Calculated properties

According to DFT (PBEsol), intermetallic ScIrPtSn [I-4m2] has a lowest ω_opt(Γ) (< 0 if imaginary) of 95.33 cm-1, a basal-plane ρe-ph at 300 K of 47.20 uOhm cm, a phonon-limited resistivity along the c axis at 300 K of 15.12 uOhm cm, an electron-phonon coupling parameter of 0.126 and an average distance an electron travels between collisions at 300 K of 20.02 nm.
When unstrained ScVO4 (I41/amd) is measured, the highest zone-centre phonon is 914.2 cm⁻¹ (powder, Raman). At the DFT (PBEsol) level, ScVO4 [I41/amd] (on the lattice of DyVO4) (remark: without LO-TO splitting) shows an ω_max(Γ) of 827 cm-1.
According to DFT (r2SCAN), Mg4NiRh [Cmmm] (-3% biaxial strain in the (010) plane, other dimensions held) has a DOS near EF (about ±0.2 eV) of 0.326 states/eV per atom, an elastic strain energy of 15.62 meV atom⁻¹ and a half-trace of the in-plane stress tensor (compression negative) of -5.415 GPa.
According to HISS, intermetallic CoCu2 [P-62m] (on the lattice of CoAl2) has a calculated energy gap of 0.00 eV.
According to vdW-DF-C09, the indium lead iodide In2PbI6 [R3] has a mean atomic volume of 38.0 Å3/atom.
According to PET-OMat-S+D3(BJ) (machine-learned potential), BAlAs2 [Pmm2] (-3% biaxial strain in the (001) plane) (remark: without LO-TO splitting) has an ω_max(Γ) of 654 cm-1.
At the DFT (r2SCAN) level, the yttrium nitride Y2N [P-3m1] shows a formation energy from the elements of -1.20 eV per atom.
At the DFT (r2SCAN) level, intermetallic V6Mo3MnCr2 [Cmmm] (+1.2% uniaxial strain along [010]) shows a lattice parameter along the a axis of 4.166 Å, a b lattice parameter of 12.76 Å, a c-axis lattice parameter of 5.957 Å, a volumetric mass density of 7.888 g/cm^3, an avg. NN distance rNN of 2.541 Å and a shortest Mn nearest-neighbour distance of 2.520 Å.
At the AM05 level, the strontium zinc germanide Sr2Zn3Ge [Pmm2] shows a formation energy from the elements of -0.31 eV per atom.
At the DFT (PBEsol) level, the barium gallium niobium oxide Ba2GaNbO6 [Fm-3m] (+1.5% biaxial strain in the (111) plane) shows a mean atomic volume of 13.2 Å3/atom.
At the PET-OMat-S (machine-learned potential) level, the copper nickel hydride CuNiH3 [Pm-3m] shows a lowest ω_opt(Γ) (< 0 if imaginary) of 102.9 cm-1.
At the DFT (PBEsol) level, magnesium tungsten oxide [I41/a] shows a CBM effective mass of 1.53 m_e.
According to PET-OMAD-S (machine-learned potential), GaB4As2P2Sb [P1] has a bulk elastic modulus of 122 GPa.
According to PET-OMat-S+D3(BJ) (machine-learned potential), MoSTe [Cm] (+3% uniaxial strain along [010], other dimensions held) has a lowest ω_opt(Γ) (< 0 if imaginary) of 92.43 cm-1.
According to DFT (r2SCAN), the barium calcium zinc germanide BaCaZn2Ge2 [P-3m1] (remark: doubtful) has a basal-plane ρe-ph at 300 K of 86.91 uOhm cm, a phonon-limited resistivity along the c axis at 300 K of 427.6 uOhm cm, an electron-phonon coupling parameter of 0.286 and an average distance an electron travels between collisions at 300 K of 12.39 nm.
At the SevenNet-0 (machine-learned potential) level, intermetallic PdCu2Sn4 [R-3m] shows a Voigt–Reuss–Hill shear modulus of 13.64 GPa, an E_Hill of 38.47 GPa, a single-crystal elastic constant C11 of 90.67 GPa, a single-crystal elastic constant C12 of 67.66 GPa, a single-crystal elastic constant C13 of 63.78 GPa and a single-crystal elastic constant C33 of 75.27 GPa.
According to DFT (r2SCAN), the potassium gallium carbide KGaC [P63/mmc] has a mean atomic volume of 18.0 Å3/atom.
At the DFT (PBEsol) level, Rb4Au4Se3S [Imm2] shows a relative permittivity εr (electronic contribution, averaged over directions) of 4.827 and a directionally averaged long-wavelength refractive index of 2.197.
According to MACE-MPA-0+D3(BJ) (machine-learned potential), the barium strontium hafnium oxide BaSr2Hf3O9 [P4/mmm] has a single-crystal elastic constant C44 of 85.93 GPa, a Poisson's ratio (Hill) of 0.249, a longitudinal sound velocity vl (polycrystalline) of 6.254 km s⁻¹, a speed of sound (shear waves, polycrystal) of 3.616 km s⁻¹ and a Debye temperature derived from elastic moduli of 493.6 K.
According to HISS, the magnesium cadmium tin phosphide MgCdSn2P4 [I-4] has a calculated energy gap of 2.06 eV.
According to SG4, copper germanium sulfide [Imm2] has a mean atomic volume of 17.9 Å3/atom.
According to hybrid DFT (HSE06), the cesium rubidium thallium bromide Cs3RbTlBr5 [P1] has a Voigt–Reuss–Hill shear modulus of 5.47 GPa, an E_Hill of 14.07 GPa, an ω_max(Γ) of the simulation cell of 82.48 cm-1, an E_mix (ref. Cs4TlBr5 and Rb4TlBr5, both I4) of 2.898 meV atom⁻¹, a Poisson's ratio (Hill) of 0.287 and a longitudinal sound velocity vl (polycrystalline) of 2.162 km s⁻¹.
According to DFT (PBEsol), the copper gold antimonide CuAu3Sb8 [C2/m] has a longitudinal sound velocity vl (polycrystalline) of 3.480 km s⁻¹, a speed of sound (shear waves, polycrystal) of 1.517 km s⁻¹ and a Debye temperature derived from elastic moduli of 174.5 K.
According to DFT (PBEsol), MgHfPt4Zn2 [P4/mmm] (on the lattice of MgHfRh4Zn2) has a DOS near EF (about ±0.2 eV) of 0.507 states/eV per atom.
At the SevenNet-0 (machine-learned potential) level, intermetallic RhCu2Ga [P4/mmm] shows a Voigt–Reuss–Hill shear modulus of 31.43 GPa, an E_Hill of 88.49 GPa, a single-crystal elastic constant C11 of 180.9 GPa, a single-crystal elastic constant C12 of 164.4 GPa, a single-crystal elastic constant C13 of 128.1 GPa and a single-crystal elastic constant C33 of 232.5 GPa.
At the AM05 level, BaPdS2O6 [C2/c] shows a formation energy from the elements of -1.57 eV per atom.
At the DFT (PBEsol) level, intermetallic AlSc4Zr [P4/mmm] shows a single-crystal elastic constant C33 of 90.74 GPa, a single-crystal elastic constant C44 of 62.49 GPa, an orientationally averaged unscreened plasma frequency of 2.848 eV, an ab-plane unscreened plasma frequency of 3.082 eV, a c-axis unscreened plasma energy of 2.309 eV and a directionally averaged resistivity–mean free path product of 16.70 10⁻¹⁶ Ω m².
At the HSE06+BSE level, 2H-tin(IV) sulfide (+0.8% uniaxial strain along [11-20]) shows a binding energy Eb of the lowest-energy direct exciton of 0.316 eV.
At the DFT (r2SCAN) level, Rb2SiH6 [Fm-3m] (on the lattice of Cs2SiH6) shows a lowest ω_opt(Γ) (< 0 if imaginary) of 64.51 cm-1.
At the DFT (r2SCAN) level, Ba4Se3Te [I4/mmm] (+0.5% uniaxial strain along [110]) shows a static εr of 13.1.
At the r2SCAN+D3(BJ)-ATM level, SrSiF6 [R-3] shows a static εr of 5.5.
According to r2SCAN+D3(BJ)-ATM, Pt2TiS3Se3 [Cm] has a calculated Eg^dir of 0.771 eV.